Calculated properties

Q: What does r²SCAN give for the Cu(Rh) defect in tetragonal Rh2YbSi2 (I4/mmm) (1 of 10 replaced)?
A: The lattice parameter along the a axis is 4.034 angstrom, the c-axis length is 9.941 angstrom, the average nearest-neighbor distance at the 4-coordinate dopant site is 2.392 angstrom and the relative change in mean atomic volume is -0.395 %.

Q: What does r²SCAN give for the In(Cd) defect (site 1 of 3) in trigonal Zn2HgCd3S6 (P3m1) (1 of 12 replaced)?
A: The lattice parameter along the a axis is 4.036 angstrom, the c-axis length is 20.09 angstrom, the average nearest-neighbor distance at the 4-coordinate dopant site is 2.524 angstrom and the relative change in mean atomic volume is 0.702 %.

Task: estimate the r²SCAN result for the Sb(Se) defect (site 1 of 3) in rhombohedral Zn5Be2S4Se3 (R3m) (1 of 9 replaced).
Answer: lattice parameter along the a axis 3.795 angstrom, c-axis length 66.03 angstrom, average nearest-neighbor distance at the 4-coordinate dopant site 2.477 angstrom and relative change in mean atomic volume 1.129 %

Task: estimate the r²SCAN result for the Ir(Fe) defect (3-fold site) in rhombohedral BiSnFe2O6 (R3) (1 of 8 replaced) (remark: not the ground state).
Answer: lattice parameter along the a axis 5.454 angstrom, c-axis length 14.30 angstrom, average nearest-neighbor distance at the 3-coordinate dopant site 2.029 angstrom and relative change in mean atomic volume 0.425 %

Q: What does HSE06 give for the Nb(V) defect in orthorhombic VScO4 (Cmcm) (1 of 6 replaced)?
A: The lattice parameter along the a axis is 5.710 angstrom, the length of lattice vector b is 8.524 angstrom, the c-axis length is 6.534 angstrom, the average nearest-neighbor distance at the 4-coordinate dopant site is 1.835 angstrom and the relative change in mean atomic volume is 1.477 %.

Task: estimate the r²SCAN result for the Sn(Sb) defect in cubic Sr4SbTe3 (Pm-3m) (1 of 4 replaced).
Answer: lattice parameter along the a axis 6.719 angstrom, average nearest-neighbor distance at the 6-coordinate dopant site 3.501 angstrom and relative change in mean atomic volume 0.329 %

Q: What does r²SCAN give for MgZrAuIn (F-43m)?
A: The lattice parameter along the a axis is 6.864 angstrom, the crystallographic density Dx is 8.777 g/cm³, the average nearest-neighbor distance ⟨dNN⟩ is 2.972 angstrom and the avg. distance from Au to its 8 NNs is 2.972 angstrom.

Task: estimate the r²SCAN result for monoclinic WGeAs (C2/m).
Answer: lattice parameter along the a axis 9.227 angstrom, length of lattice vector b 3.300 angstrom, c-axis length 7.686 angstrom, crystallographic density Dx 10.88 g/cm³, average nearest-neighbor distance ⟨dNN⟩ 2.556 angstrom and β angle of the conventional unit cell 120.1 deg

Q: What does r²SCAN give for triclinic AuRh2Mg8 (P-1)?
A: The lattice parameter along the a axis is 4.436 angstrom, the length of lattice vector b is 6.697 angstrom and the c-axis length is 7.570 angstrom.

Task: estimate the HSE06 result for Cs2Pt3S4 (Fmmm).
Answer: lattice parameter along the a axis 6.463 angstrom, length of lattice vector b 10.95 angstrom and c-axis length 14.23 angstrom
In the lab, it shows a = 6.39, b = 10.86, c = 13.6 Å (diffraction, on the paper's own axes).

Q: What does r²SCAN give for orthorhombic In6P2AsSb3 (Pmm2)?
A: The lattice parameter along the a axis is 4.432 angstrom, the length of lattice vector b is 4.432 angstrom and the c-axis length is 18.76 angstrom.

Q: What does r²SCAN give for Cd substituting for Zn in Sc4Pd2NiZn (R-3m) (1 in 4)?
A: The lattice parameter along the a axis is 4.646 angstrom, the c-axis length is 22.70 angstrom, the average nearest-neighbor distance at the 14-coordinate dopant site is 3.072 angstrom and the relative change in mean atomic volume is 1.084 %.

Q: What does r²SCAN give for Zn substituting for In in Ba5Pt2In (Fmmm) (1 in 4)?
A: The lattice parameter along the a axis is 12.17 angstrom, the length of lattice vector b is 12.20 angstrom, the c-axis length is 16.09 angstrom, the average nearest-neighbor distance at the 10-coordinate dopant site is 3.768 angstrom and the relative change in mean atomic volume is -0.726 %.

Task: estimate the r²SCAN result for monoclinic Nb6W (C2/m).
Answer: lattice parameter along the a axis 18.91 angstrom, length of lattice vector b 4.653 angstrom, c-axis length 2.816 angstrom, crystallographic density Dx 9.992 g/cm³, average nearest-neighbor distance ⟨dNN⟩ 2.798 angstrom and β angle of the conventional unit cell 96.01 deg

Q: What does r²SCAN give for the In(Ag) defect (site 1 of 2) in tetragonal SnAg2Au (I-4m2) (1 of 16 replaced)?
A: The lattice parameter along the a axis is 4.342 angstrom, the c-axis length is 8.130 angstrom, the average nearest-neighbor distance at the 12-coordinate dopant site is 3.045 angstrom and the relative change in mean atomic volume is 1.288 %.

Task: estimate the r²SCAN result for the Sc(Ti) defect in cubic SnTi3 (Pm-3m) (4.17% Sc doping).
Answer: lattice parameter along the a axis 4.168 angstrom, average nearest-neighbor distance at the 12-coordinate dopant site 2.997 angstrom and relative change in mean atomic volume 0.944 %

Task: estimate the PBEsol result for the Ru(Co) defect (next to 9 Co and 3 Ni) in rhombohedral AlNiCo2 (R3m) (6.25% Ru doping).
Answer: lattice parameter along the a axis 2.569 angstrom, c-axis length 47.30 angstrom, average nearest-neighbor distance at the 12-coordinate dopant site 2.540 angstrom and relative change in mean atomic volume 0.957 %

Q: What does HSE06 give for monoclinic Ga2AlLi3O6 (Cm)?
A: The lattice parameter along the a axis is 5.321 angstrom, the length of lattice vector b is 9.216 angstrom and the c-axis length is 5.466 angstrom.

Q: What does r²SCAN give for the O(F) defect (5-fold site) in tetragonal CuFr2F5 (P4/mmm) (5% O doping) (remark: doubtful: the cells may differ in a second way, such as a distortion that only some of them made, so their differences needn't come from the stated change)?
A: The lattice parameter along the a axis is 6.490 angstrom, the c-axis length is 4.311 angstrom, the average nearest-neighbor distance at the doped site is 1.747 angstrom and the relative change in mean atomic volume is 0.774 %.

Q: What does r²SCAN give for Cu substituting for Zn in BeZn3Se4 (P-43m) (1 in 12)?
A: The lattice parameter along the a axis is 5.526 angstrom, the average nearest-neighbor distance at the 4-coordinate dopant site is 2.398 angstrom and the relative change in mean atomic volume is -0.743 %.

Q: What does r²SCAN give for monoclinic GaIn7As6Sb2 (Pm)?
A: The lattice parameter along the a axis is 10.68 angstrom, the length of lattice vector b is 4.358 angstrom and the c-axis length is 10.70 angstrom.

Q: What does r²SCAN give for the Ga(Pb) defect (next to 2 Se and 4 Te) in orthorhombic CdPb3SeTe3 (Amm2) (1 of 12 replaced)?
A: The lattice parameter along the a axis is 4.409 angstrom, the length of lattice vector b is 8.861 angstrom, the c-axis length is 12.98 angstrom, the average nearest-neighbor distance at the 6-coordinate dopant site is 3.025 angstrom and the relative change in mean atomic volume is -1.745 %.

Task: estimate the r²SCAN result for the Bi(Sn) defect (site 2 of 2) in tetragonal Sn2HgMgP4 (I-4) (1 of 8 replaced).
Answer: lattice parameter along the a axis 5.934 angstrom, c-axis length 11.62 angstrom, average nearest-neighbor distance at the 4-coordinate dopant site 2.686 angstrom and relative change in mean atomic volume 1.455 %

Task: estimate the PBEsol result for the Al(Sn) defect in orthorhombic ordered Sn0.5Ge0.5N (Ima2) (1 of 8 replaced).
Answer: lattice parameter along the a axis 5.600 angstrom, length of lattice vector b 7.689 angstrom, c-axis length 5.058 angstrom, average nearest-neighbor distance at the 3-coordinate dopant site 1.945 angstrom and relative change in mean atomic volume -1.266 %

Task: estimate the r²SCAN result for trigonal AgBa2 (P-3m1).
Answer: lattice parameter along the a axis 4.829 angstrom and c-axis length 7.810 angstrom

Q: What does r²SCAN give for SnPtO4 (Cmmm)?
A: The lattice parameter along the a axis is 6.540 angstrom, the length of lattice vector b is 6.599 angstrom, the c-axis length is 3.198 angstrom, the crystallographic density Dx is 9.091 g/cm³, the average nearest-neighbor distance ⟨dNN⟩ is 2.010 angstrom and the closest atom–atom distance is 1.993 angstrom.

Q: What does HSE06 give for Se substituting for O in Cs2Li3GaO4 (Ibam) (1 in 16)?
A: The lattice parameter along the a axis is 5.101 angstrom, the length of lattice vector b is 10.13 angstrom, the c-axis length is 12.40 angstrom, the average nearest-neighbor distance at the 4-coordinate dopant site is 2.456 angstrom and the relative change in mean atomic volume is 7.401 %.

Task: estimate the r²SCAN result for Mg substituting for Ni in NiSi (Pmmn) (1 in 16).
Answer: lattice parameter along the a axis 2.967 angstrom, length of lattice vector b 3.315 angstrom, c-axis length 4.720 angstrom, average nearest-neighbor distance at the 10-coordinate dopant site 2.573 angstrom and relative change in mean atomic volume 2.642 %

Task: estimate the r²SCAN result for tetragonal NbSiSb (P4/nmm).
Answer: lattice parameter along the a axis 3.654 angstrom, c-axis length 8.216 angstrom, crystallographic density Dx 7.348 g/cm³, average nearest-neighbor distance ⟨dNN⟩ 2.703 angstrom and closest atom–atom distance 2.584 angstrom

Task: estimate the r²SCAN result for monoclinic Sn2ZrHfS8 (C2/m).
Answer: lattice parameter along the a axis 12.83 angstrom, length of lattice vector b 7.342 angstrom and c-axis length 7.352 angstrom

Q: What does r²SCAN give for monoclinic Bi3AsSe2 (C2/c)?
A: The lattice parameter along the a axis is 7.043 angstrom, the length of lattice vector b is 13.93 angstrom and the c-axis length is 7.432 angstrom.

Task: estimate the r²SCAN result for In substituting for Ni in NiO (Fm-3m) (1 in 16) (remark: not the ground state).
Answer: lattice parameter along the a axis 4.224 angstrom, average nearest-neighbor distance at the 6-coordinate dopant site 2.156 angstrom and relative change in mean atomic volume 2.554 %